At the SevenNet-0 (machine-learned potential) level, InAlMgO4 in R3m shows a formation energy of -2.43 eV/atom.
According to PBE, orthorhombic TiSnO4 in Pnc2 (ε_[010] = -1.6%, uniaxial) has an average electron effective mass of 1.10 m_0.
According to PBE+D3, GaAlAsSb in P3m1 (-1.5% biaxial strain in the (0001) plane) (remark: without LO-TO splitting) has a maximum zone-center phonon frequency (no LO-TO splitting) of 359 cm^-1.
According to PBE+D3(BJ), TaAsCl in P-6m2 has a theoretical energy band gap of 0.00 eV.
According to PBE, Au in Fm-3m has a V/N of 18.2 Å3/atom. Experiment gives Au (Fm-3m) a volume of 16.88 Å³/atom (293 K, diffraction).
According to SevenNet-0 (machine-learned potential), tetragonal MnFeNi6 in P4/mmm has a bulk modulus B0 of 163 GPa.
At the PET-OMat-S (machine-learned potential) level, ε-iron shows a Hill shear modulus of 130.1 GPa, an E_Hill of 322.4 GPa, an elastic modulus C11 of 406.8 GPa, an elastic modulus C12 of 116.3 GPa, an elastic modulus C13 of 102.0 GPa and an elastic modulus C33 of 398.9 GPa. When Fe (α, Im-3m) is measured, the shear modulus is 82 GPa (293 K) and the Young's modulus is 210 GPa (293 K).
According to PBEsol, tetragonal Ti2CoCu in P4/mmm has a formation energy of -0.22 eV/atom.
At the PBEsol level, rhombohedral AgCrS2 (silver chromium disulfide) in R3m ((0001) plane strained biaxially by -4.5%, remaining dimensions unchanged) shows a total magnetic moment per atom of 0.74 μB/atom.
According to PBE, Zr2Mn3Ge in Ama2 has a formation energy of -0.36 eV/atom.
According to vdW-DF-cx, CuInF4 in R-3m has a formation energy of -1.98 eV/atom.
According to HSE06+D3(BJ)-ATM, baddeleyite-type titanium dioxide has a theoretical smallest valence-to-conduction band gap at the same k-point of 3.950 eV. As measured, TiO2 (anatase, I41/amd) has a smallest direct gap of 3.5 eV.